Computed values

| crystal | space group | system | functional | remark | result | measured |
|---|---|---|---|---|---|---|
| LuAl3O6 | R3 | substitutional mercury on the lutetium site (Hg(Lu)), 1 of 4 replaced | GGA-PBE | - | net spin magnetisation per cell 0.999 Bohr magnetons; maximum local spin moment 0.123 Bohr magnetons | - |
| LaAl2Ge2 | P-3m1 | - | PW91+SOC | - | near-Fermi-level density of states (DOS, window half-width ≈ 0.2 eV) 0.381 states/eV per atom | - |
| HfZr4TiN6 | Cm | substitutional selenium on the nitrogen site (Se(N)) (site 4 of 6), 8.33% Se doping | r²SCAN | - | lattice constant a 12.44 Å; length of lattice vector b 3.204 Å; cell length c 7.820 Å; mean distance between the dopant and its 6 nearest neighbours 2.507 Å; ΔV_atom/V_atom 6.083 % | - |
| As2Se3 (diarsenic triselenide) | C2/m | 2D form, 3-layer-thick film | rev-vdW-DF2 | - | theoretical direct gap Eg,dir 0.745 eV | bulk As2Se3 (phase not stated): smallest direct gap 2.0 eV (single crystal, 300 K, optical absorption) |
| CuPt-ordered InGaP2 | R3m | (11-20) surface, 10.0 Å film | rSCAN | doubtful: it includes the strain energy of another functional's geometry | surface energy σ 0.7 J m⁻² | - |
| K2Cu2Cl3Br3 | Cm | - | GGA-PBEsol | - | near-Fermi-level density of states (DOS, window half-width ≈ 0.4 eV) 0.575 states/eV per atom | - |
| CdZn2S2Se | P3m1 | neutral vacancy on the sulfur sublattice (V(S)) (next to 1 Cd and 3 Zn), supercell of 24 atoms | r²SCAN | - | theoretical largest spacing between adjacent energy levels near the Fermi level 1.034 eV; theoretical HOMO-LUMO gap 1.034 eV | - |
| AlBP2 | P-4m2 | - | SevenNet-l3i5+D3(BJ) (machine-learned potential) | doubtful: the cell and its end members may not have kept one structure | mixing enthalpy with respect to F-43m BP and F-43m AlP 98.59 meV per atom | - |
| Na3Ag5Se4 | P-43m | - | LAK | - | cell volume per atom 24 Å³/atom | - |
| hexagonal Laves phase zirconium dialuminide(10-10) | - | 13.7 Å thin film | r²SCAN | - | mean nearest-neighbor separation 2.749 Å; slab thickness between the outermost nuclei 12.59 Å; shortest interatomic distance d_min 2.481 Å | - |
| TiTaW | Imma | neutral Ti vacancy, 36-atom cell | GGA-PBEsol | - | average displacement of first-nearest-neighbor atoms away from the defect site -0.203 Å; greatest distance moved by any host atom 0.283 Å | - |
| CoSn2 (cobalt distannide) | - | (101)-oriented slab, ~8 Å thick | DFT-LDA | - | near-Fermi-level density of states (DOS, window half-width ≈ 0.2 eV) 0.705 states/eV per atom | - |
| B2GaAl2P5 | R3m | - | GGA-PBEsol | - | density 2.985 g/cm^3; mean nearest-neighbor separation 2.126 Å; lattice constant a 3.583 Å; cell length c 45.05 Å; mean interatomic distance between boron and its 4 nearest neighbouring atoms 2.105 Å | - |
| α-MoSi2 | I4/mmm | (110) surface, 9.0 Å film | DFT-LDA | - | electronic density of states at the Fermi level N(EF) 0.380 states/eV per atom | - |
| Hf2TiS6 | P-3m1 | neutral hafnium-on-titanium antisite defect (Hf(Ti)), 36-atom supercell, referenced to the pure elements | SevenNet-l3i5+D3(BJ) (machine-learned potential) | - | defect formation energy -1.0 eV | - |
| IrNiSi | P-62m | - | r2SCAN+rVV10 | - | near-Fermi-level density of states (DOS, window half-width ≈ 0.4 eV) 0.508 states/eV per atom | - |
| Ni2MgSn | Fm-3m | (110) surface, 10.8 Å film | GGA-PBE | doubtful: it includes the strain energy of another functional's geometry | surface energy σ 0.9 J m⁻² | - |
| ZnO | P42/mnm | - | MACE-MPA-0 (machine-learned potential) | - | cell volume per atom 13 Å³/atom | ZnO (P63mc): volume 11.90 Å³/atom (298 K, diffraction) |
| CsSeO4 | I41/amd | (001) surface, 7.3 Å film | r²SCAN | - | electron work function 7.5 eV | - |
| SiGe | Pmma | - | GGA-PBEsol | doubtful: it includes the strain energy of another functional's geometry | formation enthalpy 0.0 eV per atom | - |
| NiSi2P3 | - | (010)-oriented slab, with a thickness of about 11 Å, orientation given in the ordered crystal's own axes | GGA-PBEsol | - | lattice constant a 3.499 Å; length of lattice vector b 5.283 Å; mean nearest-neighbor separation 2.237 Å; geometric thickness (center to center of the outermost atoms) 10.05 Å | - |
| B11 ZrAg(110) | P4/nmm | 7.3 Å thin film | DFT-LDA | - | near-Fermi-level density of states (DOS, window half-width ≈ 0.2 eV) 0.953 states/eV per atom | - |
| Mo2SeTe3 | P3m1 | substitutional bismuth on the tellurium site (Bi(Te)) (site 1 of 3), 1 of 12 replaced | PET-MAD-S 1.6 (machine-learned potential) | doubtful: it includes the strain energy of another functional's geometry | ΔE_sub 1.0 eV | - |
| InS (indium(II) sulfide) | P-6m2 | 2D form, 2-layer-thick film | DFT-LDA | - | E_vac − E_VBM 6.2 eV | - |